Computed values

Q: What does r2SCAN+D3(BJ) give for HfMoPtS6 in P3m1?
A: The cell volume per atom is 19.6 A^3/atom.

Task: estimate the MACE-MPA-0 (machine-learned potential) result for Ca2AgSbS4 in Imma (Imma order with 62% unlike pairs).
Answer: ΔE_f -1.10 eV atom⁻¹

Task: estimate the r2SCAN result for Nb4Cu3 in I4/mmm.
Answer: cell volume per atom 15.4 A^3/atom

Q: What does PET-OMat-S (machine-learned potential) give for rock-salt SnTe in Fm-3m (+0.5% uniaxial strain along [111])?
A: The cell volume per atom is 32.9 A^3/atom.
When unstrained SnTe (Fm-3m) is measured, the volume is 31.55 Å³/atom (diffraction).

Task: estimate the AM05 result for Lu5CSe4 in I4/m.
Answer: calculated band gap E_g 0.00 eV

Q: What does LDA give for CsNaMnH6 in F-43m?
A: The m_e* is 2.55 mₑ.

Q: What does optB88-vdW give for TlRbLa2O4 in P-6m2?
A: The ΔE_f is -2.78 eV atom⁻¹.

Q: What does TM give for Pd12Ag3Sn in P4/mmm?
A: The calculated band gap E_g is 0.00 eV.

Q: What does MS-PBEl give for PdB2SiO6 in R-3 (remark: doubtful: a missing or small moment may come from starting with too little spin, or none)?
A: The density of electronic states g(E) within roughly 0.2 eV on either side of the Fermi level is 0.989 states/eV per atom.

Q: What does PBEsol give for Ti2IrAl3 in Cmmm?
A: The cell volume per atom is 14.9 A^3/atom.

Q: What does PBEsol give for MnN in I4/mmm (+2% biaxial strain in the (100) plane, other dimensions held)?
A: The nearest-neighbor distance averaged over all atoms is 2.060 Å, the shortest N nearest-neighbour distance is 2.060 Å and the distance from N to its farthest first-shell neighbor is 2.072 Å.

Q: What does r2SCAN give for BaSrYNbO6 in I-4?
A: The cell volume per atom is 14.6 A^3/atom.

Task: estimate the SCAN0 result for BaScAgSe3 in P21/m (-0.8% biaxial strain in the (001) plane).
Answer: calculated E_g^dir 2.488 eV

Q: What does PET-OMat-S (machine-learned potential) give for ZnIn2 in Fm-3m (remark: without LO-TO splitting)?
A: The highest Γ-point phonon frequency is 115 cm^-1.

Task: estimate the LDA result for Sc3Ag3MnSe8 in R-3m (remark: doubtful: it includes the strain energy of another functional's geometry).
Answer: ΔE_f -0.82 eV atom⁻¹

Task: estimate the r2SCAN result for KScBi2O6 in R3.
Answer: m_e* 0.37 mₑ